formula, space group, observed, functional, remark, result
GaAlO3, P63/mmc, "GaAlO3 (alloy, R-3c): band gap = 6.45 eV (film, XPS energy-loss onset)", HSE06 hybrid DFT, -, theoretical minimum vertical gap between the valence and conduction bands 5.10 eV; theoretical band gap in the presence of spin-orbit coupling 5.10 eV; mass per unit volume 5.07 g/cc; energy relative to competing phases 52 meV per atom
NiS, "P42/m, tetragonal", -, HSE06 hybrid DFT, -, theoretical minimum vertical gap between the valence and conduction bands 1.80 eV
Ba3MgNb2O9, P-3m1, -, HSE06 hybrid DFT, -, theoretical minimum vertical gap between the valence and conduction bands 4.48 eV
PbCs2Si, "Ibca, orthorhombic", -, HSE06 hybrid DFT, -, theoretical minimum vertical gap between the valence and conduction bands 1.17 eV; theoretical band gap in the presence of spin-orbit coupling 1.07 eV; mass per unit volume 4.73 g/cc; energy relative to competing phases 77 meV per atom
ErRbSbF7, "Cmcm, orthorhombic", -, HSE06 hybrid DFT, 4f levels left out, theoretical minimum vertical gap between the valence and conduction bands 5.97 eV
Ge9O3N10, "P63, hexagonal", -, HSE06 hybrid DFT, -, theoretical minimum vertical gap between the valence and conduction bands 3.91 eV
pyrochlore Y2Ti2O7, Fd-3m, density = 5030 kg/m³, HSEsol, -, theoretical minimum vertical gap between the valence and conduction bands 4.57 eV; mass per unit volume 5.13 g/cc; energy relative to competing phases 5 meV per atom
MgAl2P2S, P63mc, -, HSE06 hybrid DFT, -, theoretical minimum vertical gap between the valence and conduction bands 3.45 eV; mass per unit volume 2.25 g/cc; energy relative to competing phases 46 meV per atom
Zn4Te3Se, P-43m, -, HSE06 hybrid DFT, -, theoretical minimum vertical gap between the valence and conduction bands 2.09 eV; theoretical band gap in the presence of spin-orbit coupling 1.81 eV
ScCdCuTl2Te4, "P3m1, trigonal", -, HSE06 hybrid DFT, -, theoretical minimum vertical gap between the valence and conduction bands 1.51 eV
In2S3, "R-3c, rhombohedral", "In2S3 (I41/amd): band gap = 2.1 eV; In2S3 (β, I41/amd): smallest direct gap = 2.03 eV (300 K, optical), density = 4.61 g/cm³", HSE06 hybrid DFT, -, theoretical minimum vertical gap between the valence and conduction bands 1.70 eV; theoretical band gap in the presence of spin-orbit coupling 1.46 eV; mass per unit volume 4.89 g/cc; energy relative to competing phases 33 meV per atom
KLiLu2O4, R3m, -, HSE06 hybrid DFT, -, theoretical minimum vertical gap between the valence and conduction bands 4.93 eV; mass per unit volume 6.81 g/cc; energy relative to competing phases 42 meV per atom